According to HSEsol, La$_2$Sc$_2$In$_2$O in I4/mmm has an average volume per atom of 24.1 Å³ per atom. According to hybrid DFT (HSE06), chalcopyrite CuGaSe2 in I-42d (+1.6% biaxial strain in the (110) plane) has an average volume per atom of 22.6 Å³ per atom. When unstrained CuGaSe2 (I-42d) is measured, the volume is 21.76 Å³/atom (293 K, diffraction). According to MS-B86bl, rock-salt zirconium nitride in Fm$\bar{3}$m has an average volume per atom of 12.1 Å³ per atom. In the lab, ZrN (Fm-3m) shows a volume of 11.99 Å³/atom (diffraction). According to DFT (r2SCAN), Pd$_4$AgGa in Cmmm has an average volume per atom of 15.1 Å³ per atom. According to MEAM (force field), CoNi$_3$ in I4/mmm has an average volume per atom of 11.0 Å³ per atom. According to PET-OMat-S (machine-learned potential), ordered Ba$_{0.5}$Sr$_{0.5}$HBr$_2$ in P1 (P1 ordering, 58% unlike pairs) has an average volume per atom of 29.7 Å³ per atom. According to DFT (r2SCAN), Pb$_2$V$_3$O$_8$ in C2/m has an average volume per atom of 13.4 Å³ per atom. According to DFT-PBEsol, AlB2-type niobium diboride in P6/mmm has an average volume per atom of 9.1 Å³ per atom.